Crystal & Symmetry & Method & Result & measured \\
\hline
C5H5N3O & P-1 & rVV10 & volume 9 Å³ per atom & volume = 9.55 Å³/atom (10 K, diffraction) \\
KInS2 & C2 & SCAN & calculated smallest direct gap 2.797 eV & - \\